First-principles data

We ran r²SCAN on Y3Fe2Co6Ni (R-3m) and found that its cell parameter a is 5.063 angstrom, its length of lattice vector c is 24.04 angstrom, its mass density is 7.379 g cm⁻³ and its ⟨d$_{NN}$⟩ is 2.543 angstrom.

We ran rev-vdW-DF2 on MnNiSeS3 (Cm) and found that its cell parameter a is 11.55 angstrom, its b-axis length is 3.380 angstrom, its length of lattice vector c is 5.908 angstrom, its mass density is 4.741 g cm⁻³, its ⟨d$_{NN}$⟩ is 2.301 angstrom and its lattice parameter β (conventional cell) is 118.7 deg.

When scheelite-type YVO$_{4}$ (uniaxial [001] strain of -1.5%) is calculated with HSE06, the cell parameter a is 5.039 angstrom, the length of lattice vector c is 11.03 angstrom, the mass density is 4.832 g cm⁻³, the ⟨d$_{NN}$⟩ is 1.820 angstrom, the shortest Y–neighbor distance in the first coordination shell is 2.359 angstrom and the longest Y bond length in the first coordination shell is 2.363 angstrom. Measurements on unstrained YVO4 (I41/a) find a = 5.032, c = 11.233 Å (powder, synchrotron X-ray diffraction). Measurements on unstrained YVO4 (I41/amd) find a density of 4.22 g/cm³ (298 K).

We ran r²SCAN+D3(BJ) on C$_{3}$H$_{20}$Cl$_{2}$N$_{2}$O$_{5}$Pt (P$\bar{1}$) and found that its cell parameter a is 6.302 angstrom, its length of lattice vector c is 13.11 angstrom, its mass density is 2.440 g cm⁻³, its ⟨d$_{NN}$⟩ is 1.136 angstrom, its shortest Pt–neighbor distance in the first coordination shell is 2.002 angstrom and its longest Pt bond length in the first coordination shell is 2.590 angstrom. In the lab, C3H20Cl2N2O5Pt (P-1) shows a = 6.197, b = 8.163, c = 12.978 Å (single crystal, 150 K, single-crystal X-ray diffraction, on the paper's own axes).

We ran HSE06 on NaBaLaBr$_{6}$ (P3) and found that its cell parameter a is 8.181 angstrom, its length of lattice vector c is 4.798 angstrom, its mass density is 4.649 g cm⁻³, its ⟨d$_{NN}$⟩ is 3.119 angstrom, its shortest La–neighbor distance in the first coordination shell is 3.115 angstrom and its longest La bond length in the first coordination shell is 3.193 angstrom.

We ran PBEsol on Mg$_{2}$Sc$_{2}$Cu (I4/mmm) and found that its cell parameter a is 3.250 angstrom, its length of lattice vector c is 19.22 angstrom, its mass density is 3.305 g cm⁻³ and its ⟨d$_{NN}$⟩ is 2.900 angstrom.

We ran r²SCAN on ordered Fr$_{2}$PdSb$_{0.25}$As$_{0.75}$ (Imm2) and found that its cell parameter a is 11.62 angstrom, its b-axis length is 14.32 angstrom, its length of lattice vector c is 7.668 angstrom, its mass density is 6.653 g cm⁻³ and its ⟨d$_{NN}$⟩ is 3.041 angstrom.

When La$_{2}$NiSn (Pnma) is calculated with PBEsol, the cell parameter a is 8.311 angstrom, the b-axis length is 4.500 angstrom, the length of lattice vector c is 11.48 angstrom, the mass density is 7.045 g cm⁻³ and the ⟨d$_{NN}$⟩ is 2.749 angstrom.

When orthorhombic BaSi$_{2}$ is calculated with r²SCAN, the cell parameter a is 9.042 angstrom, the b-axis length is 6.749 angstrom, the length of lattice vector c is 11.60 angstrom, the mass density is 3.633 g cm⁻³, the ⟨d$_{NN}$⟩ is 2.731 angstrom and the shortest Si–neighbor distance in the first coordination shell is 2.384 angstrom. Experiment gives it a = 8.92, b = 6.75, c = 11.57 Å (diffraction, on the paper's own axes) and a density of 3.54 g/cm³ (orthorhombic BaSi2 type).

When RuIr (Pmma) is calculated with r²SCAN, the cell parameter a is 4.329 angstrom, the b-axis length is 2.721 angstrom, the length of lattice vector c is 4.726 angstrom, the mass density is 17.50 g cm⁻³ and the ⟨d$_{NN}$⟩ is 2.672 angstrom.

When HfSnTe4 (P-3m1, #164) (at p = 8 GPa) is calculated with r²SCAN+D3(BJ), the cell parameter a is 3.858 angstrom, the length of lattice vector c is 24.73 angstrom, the mass density is 8.411 g cm⁻³, the ⟨d$_{NN}$⟩ is 2.846 angstrom, the shortest Sn–neighbor distance in the first coordination shell is 2.857 angstrom and the longest Sn bond length in the first coordination shell is 2.890 angstrom.

We ran r²SCAN on Ba$_{2}$AgCd$_{4}$Al$_{3}$ (P$\bar{4}$m2) and found that its cell parameter a is 4.846 angstrom, its length of lattice vector c is 11.12 angstrom, its mass density is 5.806 g cm⁻³ and its ⟨d$_{NN}$⟩ is 2.950 angstrom.

When brownmillerite-type Sr$_{2}$In$_{2}$O$_{5}$ (uniaxial [010] strain of -1.5%) is calculated with HSE06, the cell parameter a is 15.96 angstrom, the b-axis length is 5.982 angstrom, the length of lattice vector c is 5.864 angstrom, the mass density is 5.753 g cm⁻³, the ⟨d$_{NN}$⟩ is 2.157 angstrom and the shortest In–neighbor distance in the first coordination shell is 2.022 angstrom. In experiments on Sr2In2O5 (Ima2), a = 15.84, b = 6.049, c = 5.81 Å (diffraction, on the paper's own axes).

We ran PBEsol on LiZrIrSi (F$\bar{4}$3m) and found that its cell parameter a is 6.154 angstrom, its mass density is 9.075 g cm⁻³ and its ⟨d$_{NN}$⟩ is 2.665 angstrom.

When Cd3Zn2SSe4 (R3m) is calculated with r²SCAN, the cell parameter a is 4.158 angstrom, the length of lattice vector c is 51.44 angstrom, the mass density is 5.278 g cm⁻³ and the ⟨d$_{NN}$⟩ is 2.516 angstrom.

We ran r²SCAN on PbGe$_{3}$C$_{2}$ (P3m1) and found that its cell parameter a is 3.674 angstrom, its length of lattice vector c is 9.180 angstrom, its mass density is 6.951 g cm⁻³, its ⟨d$_{NN}$⟩ is 2.062 angstrom, its shortest Ge–neighbor distance in the first coordination shell is 1.948 angstrom and its longest Ge bond length in the first coordination shell is 2.199 angstrom.

We ran r²SCAN on Cd$_{4}$Sb$_{2}$S (I4/mmm) and found that its cell parameter a is 5.264 angstrom, its length of lattice vector c is 14.04 angstrom, its mass density is 6.191 g cm⁻³ and its ⟨d$_{NN}$⟩ is 2.624 angstrom.

When VPd$_{6}$In (P4/mmm) (under 10 GPa) is calculated with r²SCAN, the cell parameter a is 3.864 angstrom, the length of lattice vector c is 7.757 angstrom, the mass density is 11.53 g cm⁻³, the ⟨d$_{NN}$⟩ is 2.690 angstrom, the shortest In–neighbor distance in the first coordination shell is 2.732 angstrom and the longest In bond length in the first coordination shell is 2.799 angstrom.

We ran PBEsol on D019 Fe$_{3}$Ga (uniaxial [0001] strain of +1%) and found that its cell parameter a is 5.084 angstrom, its length of lattice vector c is 4.154 angstrom, its mass density is 8.475 g cm⁻³, its ⟨d$_{NN}$⟩ is 2.466 angstrom, its shortest Fe–neighbor distance in the first coordination shell is 2.440 angstrom and its longest Fe bond length in the first coordination shell is 2.644 angstrom.

We ran r²SCAN on Ca$_{8}$Ni$_{3}$Pt (Pm) (uniaxial [001] strain of -2.4%) and found that its cell parameter a is 6.000 angstrom, its b-axis length is 4.067 angstrom, its length of lattice vector c is 14.22 angstrom, its mass density is 3.310 g cm⁻³, its ⟨d$_{NN}$⟩ is 2.743 angstrom and its shortest Ni–neighbor distance in the first coordination shell is 2.357 angstrom.

We ran PBEsol on Mn$_{2}$FePtNi$_{2}$ (P4mm) and found that its cell parameter a is 2.714 angstrom, its length of lattice vector c is 10.04 angstrom, its mass density is 10.74 g cm⁻³ and its ⟨d$_{NN}$⟩ is 2.512 angstrom.

We ran PBEsol on Mn$_{3}$Fe$_{3}$PtCo (P4mm) (biaxial ε$_{∥}$ = +0.75%, (001) plane) (remark: doubtful) and found that its cell parameter a is 3.560 angstrom, its length of lattice vector c is 7.043 angstrom, its mass density is 10.91 g cm⁻³, its ⟨d$_{NN}$⟩ is 2.442 angstrom, its shortest Fe–neighbor distance in the first coordination shell is 2.440 angstrom and its longest Fe bond length in the first coordination shell is 2.590 angstrom.

When InGa$_{3}$Al$_{2}$N$_{6}$ (R3) (biaxial ε$_{∥}$ = -2%, (11$\bar{2}$0) plane) is calculated with r²SCAN, the cell parameter a is 5.515 angstrom, the length of lattice vector c is 15.29 angstrom, the mass density is 5.622 g cm⁻³, the ⟨d$_{NN}$⟩ is 1.911 angstrom, the shortest In–neighbor distance in the first coordination shell is 2.104 angstrom and the longest In bond length in the first coordination shell is 2.123 angstrom.

When Ba$_{6}$Au$_{3}$Sb$_{2}$As (C2/m) (Immm-ordered) is calculated with HSE06, the cell parameter a is 10.02 angstrom, the b-axis length is 17.34 angstrom, the length of lattice vector c is 5.776 angstrom, the mass density is 7.023 g cm⁻³ and the ⟨d$_{NN}$⟩ is 3.489 angstrom.